First-principles data

NaFeO2 (Pna21)
functional: r2SCAN+U
maximum on-site magnetic moment: 3.70 μB
spontaneous magnetization: 0.00 T
magnetic energy difference ΔE = E<sub>other</sub> − E<sub>FM</sub> (lowest-energy other order): -282 meV per magnetic atom
observed: ordered moment = 4.2 μB (β, for Fe, 290 K); NaFeO2 (R-3m): saturation moment per atom = 1.25 μB (in a saturating field, pulsed-field magnetization to 25 T)

Nb<sub>2</sub>W<sub>3</sub> (I4/mmm, tetragonal), (1 1 2) facet
functional: r2SCAN
specific surface energy: 3.32 J/m^2